Computed values

DFT (PBEsol) run on In3Cs2I2Br3 (C2/m, no. 12) finished: volume = 41.7 Å³ per atom
MACE-MPA-0 (machine-learned potential) run on ZnMnIn2F6 (Fm-3m, no. 225), -1% uniaxial strain along [110] finished: volume = 15.5 Å³ per atom
DFT (PBEsol) run on In2CaGeO6 (R-3, no. 148), R-3 order with 20% unlike pairs finished: volume = 11.6 Å³ per atom
PET-OMat-S+D3(BJ) (machine-learned potential) run on BiAs7S12 (Pm, no. 6) finished: volume = 21.5 Å³ per atom
DFT (PBEsol) run on RbKAg2Cl6 (P-1), at 2 GPa finished: volume = 24.7 Å³ per atom
DFT (r2SCAN) run on Ir3Cr (P6_3/mmc, no. 194), +0.75% uniaxial strain along [0001] (remark: doubtful) finished: volume = 13.7 Å³ per atom
vdW-DF-C09 run on RbAuF6 (R-3), +1% biaxial strain in the (0001) plane finished: volume = 15.6 Å³ per atom
DFT (r2SCAN) run on Pb2SnLa6 (Amm2, no. 38) finished: volume = 34.3 Å³ per atom
DFT (r2SCAN) run on Sn7Ge5C2 (Cm, no. 8) finished: volume = 24.7 Å³ per atom
DFT (r2SCAN) run on W4BC (P2/c, no. 13), +1.5% biaxial strain in the (100) plane finished: volume = 13.0 Å³ per atom
DFT (r2SCAN) run on SnNb (Pm-3m, no. 221) finished: volume = 19.6 Å³ per atom
DFT (PBEsol) run on Zn4Ag3CuLi (Imm2, no. 44) finished: volume = 14.3 Å³ per atom
WC run on AlKSe2 (I-42d, no. 122) finished: volume = 28.2 Å³ per atom
DFT (r2SCAN) run on WC-type zirconium monotelluride finished: volume = 24.3 Å³ per atom; vs experiment: volume = 23.68 Å³/atom (diffraction)
r²SCAN+D4 run on Al4CO4 (Cmc21) finished: volume = 12.3 Å³ per atom; vs experiment: volume = 12.46 Å³/atom (diffraction)
DFT (PBEsol) run on strontium orthostannate (Sr2SnO4) (P4_2/ncm, no. 138), +1.2% biaxial strain in the (001) plane finished: volume = 15.1 Å³ per atom
EAM (force field) run on Ni3Co (I4/mmm, no. 139) finished: volume = 11.0 Å³ per atom
rev-vdW-DF2 run on ReMoS4 (P2_1/m, no. 11) finished: volume = 18.1 Å³ per atom
DFT (PBEsol) run on Ir3Te4 (R-3m), +0.8% biaxial strain in the (11-20) plane finished: volume = 23.0 Å³ per atom
SevenNet-l3i5 (machine-learned potential) run on Pd4Cu3Sn2 (C2/m), -2% biaxial strain in the (100) plane finished: volume = 15.2 Å³ per atom
HISS run on IrZnF6 (P-31c, no. 163) finished: volume = 12.7 Å³ per atom
hybrid DFT (HSE06) run on Mg2InBi5 (I4/mmm) finished: volume = 28.5 Å³ per atom
PET-OMAD-S (machine-learned potential) run on CuNiRu (Imm2, no. 44), +0.8% uniaxial strain along [010] finished: volume = 11.8 Å³ per atom
PET-OMAD-S (machine-learned potential) run on Pb4SnS4Te (I4mm) finished: volume = 27.6 Å³ per atom